First-principles data

| Crystal | Symmetry | Case | Theory | Remark | Result | measured |
|---|---|---|---|---|---|---|
| GeSi3O8 | Immm | - | PBEsol | - | average volume per atom 8.2 Å^3/atom | - |
| NbSe2F | #38 | pressure: 6 GPa | PBEsol | - | average volume per atom 23.8 Å^3/atom | - |
| YCoGa5 | P4/mmm | +4.5% biaxial strain in the (001) plane | PBE | - | lattice parameter along the a axis 4.418 Å; cell length c 6.661 Å; density ρ 6.342 g cm⁻³; mean NN distance 2.676 Å; minimum first-shell distance around Co 2.547 Å; longest Co–X distance (X = first-shell neighbor) 2.547 Å | unstrained YCoGa5 (HoCoGa5-type tetragonal, P4/mmm): a = 4.213, c = 6.793 Å (single crystal, 296 K, single-crystal X-ray diffraction) |
| Cu2InGaO4 | #10 | - | MACE-MPA-0 (machine-learned potential) | - | lowest Γ-point phonon frequency excluding acoustic modes (imaginary reported as negative) 78.86 cm⁻¹ | - |
| GePbO2 | #99 | pressure: 3 GPa | PBE+U | - | average volume per atom 16.0 Å^3/atom | - |
| CrZn2Te3 | #44 | - | PBE | - | electronic DOS in a window of about ±0.2 eV centered on the Fermi energy 0.422 states/eV per atom; spin polarization around the Fermi energy 100 %; largest atomic spin magnetic moment 3.628 μB | - |
| SiGe5P8 | #6 | - | r2SCAN | - | formation energy from the elements 0.21 eV/atom | - |
| wurtzite CuH | - | - | PBE | - | average volume per atom 8.2 Å^3/atom | volume 8.36 Å³/atom (diffraction) |
| Pb3ZrNb2O9 | #99 | uniaxial ε_[001] = +1.6%, ε_⊥ = 0 | PBE | - | electronic DOS in a window of about ±0.4 eV centered on the Fermi energy 0.296 states/eV per atom | - |
| K2GaBO4 | F-43m | - | r2SCAN | - | lattice parameter along the a axis 7.547 Å; density ρ 3.441 g cm⁻³; mean NN distance 1.927 Å; minimum first-shell distance around O 1.471 Å; longest O–X distance (X = first-shell neighbor) 1.471 Å | - |
| InAlAsN | Pmm2 | +1.5% biaxial strain in the (001) plane | PET-OMAD-S (machine-learned potential) | doubtful: it relaxed to a cell whose proportions differ from the given one's by over 8% | average volume per atom 18.4 Å^3/atom | - |
| HfMoN2 | #174 | - | rSCAN | - | calculated band gap 0.00 eV | - |
| Ba3W2O9 | #167 | - | PET-OMAD-S (machine-learned potential) | - | average volume per atom 14.6 Å^3/atom | volume 14.80 Å³/atom (diffraction) |
| 3C-GeC | - | (001) in-plane biaxial strain of +2%, no out-of-plane cell relaxation | PBEsol | - | static relative permittivity 11.4 | - |
| GaAlAsSb | #160 | - | revTPSS | doubtful: it includes the strain energy of another functional's geometry | formation energy from the elements -0.20 eV/atom | - |
| InB2N3 | #187 | same cell size and shape as GaB2N3 | r2SCAN+D3(BJ) | - | electronic DOS in a window of about ±0.4 eV centered on the Fermi energy 0.306 states/eV per atom | - |
| CdHgSe2 | #115 | - | PBE+D3(BJ) | - | average volume per atom 29.1 Å^3/atom | - |
| Ag12Sn3Sb | Pmm2 | - | r2SCAN | - | longest Ag–X distance (X = first-shell neighbor) 3.124 Å | - |
| Ta3Al5 | P4/mmm | - | PBE | - | compression modulus 141 GPa | - |
| TaVN2 | Cm | - | PBE | doubtful: it includes the strain energy of another functional's geometry | formation energy from the elements -0.78 eV/atom | - |
| ScInTe3 | - | isolated sheet | HSE06 | - | calculated band gap 1.10 eV | - |
| γ''-FeN | - | uniaxial ε_[110] = +1.6%, ε_⊥ = 0 | PBEsol | - | mean NN distance 1.814 Å; minimum first-shell distance around Fe 1.814 Å; longest Fe–X distance (X = first-shell neighbor) 1.821 Å | - |
| SnSTe | #187 | - | LDA | - | average volume per atom 24.3 Å^3/atom | - |
| In6TeS5 | - | isolated sheet, ε_xx = +1.5%, other strain components zero, x ∥ shortest lattice vector | PBE | doubtful | electron affinity (EA) 4.46 eV | - |
| AuLiTe4 | P2/c | - | PBEsol | - | average distance from the Li site to its 6 nearest neighbors 2.954 Å | - |
| Pb5SSe4 | #139 | - | MACE-MPA-0 (machine-learned potential) | - | formation energy from the elements -0.57 eV/atom | - |
| InP | #194 | - | PBE | - | compression modulus 71 GPa | InP (F-43m): bulk modulus 72.9 GPa |
| GaAs | - | uniaxial strain ε = +1% along [111] | PBE | - | average volume per atom 24.1 Å^3/atom | unstrained GaAs (F-43m): volume 22.59 Å³/atom (diffraction) |
| SnSeTe | - | isolated sheet | PET-OMat-S (machine-learned potential) | - | lowest Γ-point phonon frequency excluding acoustic modes (imaginary reported as negative) 20.99 cm⁻¹ | - |
| 2H-CuInO2 | P63/mmc | - | PBE | doubtful: the gap is so narrow that the bands may be inverted | electron band mass 0.48 m0 | - |
| MgLa6Si | #123 | - | PBEsol | - | electronic DOS in a window of about ±0.2 eV centered on the Fermi energy 1.316 states/eV per atom | - |
| Na2NiCl4 | #141 | (001) biaxial strain, ε = +4.5% | PBEsol | - | average volume per atom 23.3 Å^3/atom | - |